1. Mo2CoS4 [C2/m, #12], (100) facet, slab thickness = 16.6 Å: DFT (PBEsol) E_vac − EF 3.89 eV
2. AuCu3Sn4 [C2/m, #12], (010) facet, slab thickness = 6.4 Å: DFT (PBE) E_vac − EF 4.33 eV
3. monoclinic cobalt monogermanide, (100) facet, slab thickness = 5.7 Å: DFT (PBE) E_vac − EF 4.42 eV
4. Ti2HfCN2 [I4/mmm, #139], (110) facet, slab thickness = 6.6 Å: r2SCAN meta-GGA E_vac − EF 2.89 eV
5. FeAs2 [Pnnm], (100) surface, 5.2 Å film: DFT-LDA E_vac − EF 5.23 eV
6. Ni2PdSb4 [C2/m], (001) surface, 15.9 Å film: DFT (PBE) E_vac − EF 4.51 eV
7. Ti2SiGe [Pmn2_1, #31], (100) facet, slab thickness = 5.5 Å: rSCAN E_vac − EF 4.19 eV
8. WSiGe [Cmmm, #65], (010) facet, slab thickness = 4.0 Å: DFT-LDA E_vac − EF 4.67 eV
9. rutile VO2 [P42/mnm], (100) surface, 4.5 Å film: r2SCAN meta-GGA E_vac − EF 5.72 eV; vs measured: VO2 (P21/c): work function 4.81 eV
10. VCoSi [Pnma, #62], (010) facet, slab thickness = 7.0 Å: DFT (PBE) E_vac − EF 4.74 eV
11. CoNiGeSi [Pmn2_1, #31], (010) facet, slab thickness = 10.7 Å: AM05 E_vac − EF 4.49 eV
12. LaZrBr2 [R3m, #160], free-standing 2D crystal, 2 ML: PBE+D3(BJ) (remark: doubtful) E_vac − EF 4.18 eV
13. CuAsS, (001) film, about 11 Å thick: PBE+D4 E_vac − EF 4.80 eV
14. TaNbAl6 [C2/m, #12], (010) facet, slab thickness = 9.6 Å: r2SCAN meta-GGA E_vac − EF 4.39 eV
15. TiNbCN [P4/mmm, #123], (110) facet, slab thickness = 8.7 Å: r2SCAN meta-GGA E_vac − EF 3.25 eV
16. PdTa2S4Se2 [C2/m], sheet, 1 layer: DFT-LDA E_vac − EF 5.75 eV
17. TiTaSi4 [F222], (110) surface, 6.3 Å film: DFT (PBE) E_vac − EF 4.20 eV
18. CoNiAl2 [P4/mmm], (110) surface, 4.0 Å film: DFT (PBEsol) E_vac − EF 4.82 eV
19. BiSbSeTe2 [R3m, #160], free-standing 2D crystal, 3 ML: PBEsol+D3(BJ)+SOC (remark: doubtful) E_vac − EF 4.94 eV
20. AgCuAl3 [P3m1, #156], (11-20) facet, slab thickness = 6.3 Å: r2SCAN meta-GGA E_vac − EF 4.58 eV
21. PtPdSi [I-4m2, #119], (100) facet, slab thickness = 12.1 Å: vdW-DF-cx E_vac − EF 5.02 eV
22. Pt2Mo-type VNi2 [Immm, #71], (001) facet, slab thickness = 11.3 Å: DFT (PBEsol) E_vac − EF 5.00 eV
23. TaRuN [P4/nmm, #129], (100) facet, slab thickness = 7.6 Å: DFT (PBE) E_vac − EF 4.31 eV
24. Hf3SSe2Te3 [Cm], sheet, 1 layer: vdW-DF-cx (remark: doubtful) E_vac − EF 4.81 eV
25. Pt2Ga3, slab model of the (0001) surface, approx. thickness 10 Å, Al instead of the outermost Ga: DFT (PBE) E_vac − EF 4.03 eV
26. VWMoSi6 [Fmm2, #42], (100) facet, slab thickness = 6.7 Å: DFT (PBEsol) E_vac − EF 4.31 eV
27. Sn2GeTe6, free-standing 2D crystal: HSE06+D3(BJ) (remark: doubtful: this k-mesh is coarse for a metal) E_vac − EF 5.33 eV
28. SrSbSe2F [P4/nmm], sheet, 2 layers: r2SCAN+D3(BJ) E_vac − EF 4.89 eV
29. HfZrCN [R3m], (11-20) surface, 9.8 Å film: r2SCAN meta-GGA E_vac − EF 3.04 eV
30. 1T-vanadium ditelluride [P-3m1, #164], free-standing 2D crystal, 3 ML: PBE+D3(BJ) E_vac − EF 4.59 eV; vs measured: VTe2 (P-3m1): work function 4.7 eV (film, 1 layer, (001) face, 300 K, synchrotron photoemission)
31. FeB-type TiSi [Pnma], (100) surface, 12.9 Å film: DFT (PBEsol) E_vac − EF 2.98 eV
32. ZrSnSe4 [P2/m, #10], free-standing 2D crystal, 2 ML: vdW-DF-cx E_vac − EF 5.91 eV